1. YWF6 [Fm-3m, #225]: hybrid DFT (HSE06) (remark: doubtful: the result may have an error that comes from the set-up or the analysis; without LO-TO splitting) highest Γ-point phonon frequency 469 cm^-1
2. MgCd3SeTe3 [P3m1, #156]: DFT (r2SCAN) (remark: without LO-TO splitting) highest Γ-point phonon frequency 264 cm^-1
3. Au3Zn2Al [Cmmm, #65], under an applied pressure of 10 GPa: DFT (PBEsol) (remark: without LO-TO splitting) highest Γ-point phonon frequency 289 cm^-1
4. LaPtZnAl2 [I4mm, #107]: SevenNet-l3i5 (machine-learned potential) (remark: without LO-TO splitting) highest Γ-point phonon frequency 280 cm^-1
5. 2H β-CuCNS: DFT (PBEsol) (remark: without LO-TO splitting) highest Γ-point phonon frequency 2167 cm^-1; vs expt.: CuCNS (3-layer polytype, R3m): highest zone-centre phonon 2173 cm⁻¹ (powder, Raman)
6. VGeSb [I4mm, #107], fixed VGeAs cell: PET-OMAD-S (machine-learned potential) (remark: without LO-TO splitting) highest Γ-point phonon frequency 304 cm^-1
7. In2PbI4 [C2/m, #12]: MACE-MPA-0 (machine-learned potential) (remark: without LO-TO splitting) highest Γ-point phonon frequency 86 cm^-1
8. Ti6Cd2Cu [Fmmm, #69], uniaxial [010] strain of +2.25%: DFT (PBEsol) (remark: without LO-TO splitting) highest Γ-point phonon frequency 278 cm^-1
9. β-MoB [Cmcm]: hybrid DFT (HSE06) (remark: without LO-TO splitting) highest Γ-point phonon frequency 695 cm^-1
10. Li4AgCl5 [R3m, #160]: vdW-DF-C09 (remark: without LO-TO splitting) highest Γ-point phonon frequency 439 cm^-1
11. Ti2TaBi [P4/mmm, #123]: DFT (PBEsol) (remark: without LO-TO splitting) highest Γ-point phonon frequency 239 cm^-1
12. NaH3N3C3O3Cl [R3m, #160], -2.25% biaxial strain parallel to (0001), zero out-of-plane strain: r2SCAN+D4 (remark: without LO-TO splitting) highest Γ-point phonon frequency 3278 cm^-1
13. KLi2Sb [Amm2, #38]: DFT (PBEsol) (remark: without LO-TO splitting) highest Γ-point phonon frequency 432 cm^-1
14. Pb4SSe2Te [P4/mmm, #123]: DFT (PBEsol) (remark: without LO-TO splitting) highest Γ-point phonon frequency 183 cm^-1
15. CoPtGe2Si2 [R-3m, #166]: PET-OMat-S (machine-learned potential) (remark: without LO-TO splitting) highest Γ-point phonon frequency 297 cm^-1
16. MoNb2W3 [P4/mmm, #123]: PET-MAD-S 1.6 (machine-learned potential) (remark: without LO-TO splitting) highest Γ-point phonon frequency 223 cm^-1
17. Fr6Se2IBr [P-6m2, #187], +2% biaxial strain parallel to (0001), zero out-of-plane strain: DFT (r2SCAN) (remark: without LO-TO splitting) highest Γ-point phonon frequency 136 cm^-1
18. InGa4AlN6 [P3m1]: DFT (PBEsol) (remark: without LO-TO splitting) highest Γ-point phonon frequency 760 cm^-1
19. Cd5SnS4Te2 [P3m1], on the lattice of Cd5ZnS4Te2: PET-OMat-S (machine-learned potential) (remark: without LO-TO splitting) highest Γ-point phonon frequency 294 cm^-1
20. HfAuCu4 [F-43m, #216], under an applied pressure of 8 GPa: PET-OMat-S (machine-learned potential) (remark: without LO-TO splitting) highest Γ-point phonon frequency 367 cm^-1
21. trichromium silicide [Pm-3n, #223], (110) in-plane biaxial strain of -1.2%: hybrid DFT (HSE06) (remark: without LO-TO splitting) highest Γ-point phonon frequency 461 cm^-1
22. Ag3Cu [Pm-3m, #221]: vdW-DF3-opt1 (remark: without LO-TO splitting) highest Γ-point phonon frequency 192 cm^-1
23. ZrPd3Au2 [Cmmm, #65], (001) in-plane biaxial strain of -1%: DFT (r2SCAN) (remark: without LO-TO splitting) highest Γ-point phonon frequency 200 cm^-1
24. oxygen [P4_2/mnm, #136], under an applied pressure of 4.5 GPa: DFT (LDA) (remark: without LO-TO splitting) highest Γ-point phonon frequency 1607 cm^-1
25. CdSbO2F [P2_1/m, #11]: r2SCAN+rVV10 (remark: without LO-TO splitting) highest Γ-point phonon frequency 683 cm^-1
26. KCdSbCl6 [P312, #149], (0001) in-plane biaxial strain of -3%: HISS+SOC (remark: without LO-TO splitting) highest Γ-point phonon frequency 262 cm^-1
27. In3GaSbAs3 [Amm2, #38], (100) in-plane biaxial strain of +2.4%: DFT (r2SCAN) (remark: without LO-TO splitting) highest Γ-point phonon frequency 215 cm^-1
28. SnSTe [P6_3mc, #186], uniaxial [1-100] strain of -1%: rVV10 (remark: without LO-TO splitting) highest Γ-point phonon frequency 249 cm^-1
29. Mn2CdSi [P4/mmm, #123]: DFT (r2SCAN) (remark: doubtful; without LO-TO splitting) highest Γ-point phonon frequency 324 cm^-1
30. Nb3WMo4 [P4/mmm, #123]: HISS (remark: without LO-TO splitting) highest Γ-point phonon frequency 282 cm^-1
31. Cu3Sn [P63/mmc], +2% biaxial strain in the (0001) plane: hybrid DFT (HSE06) (remark: without LO-TO splitting) highest Γ-point phonon frequency 203 cm^-1
32. In3AlPSb3 [R3m, #160]: DFT (PBEsol) (remark: without LO-TO splitting) highest Γ-point phonon frequency 406 cm^-1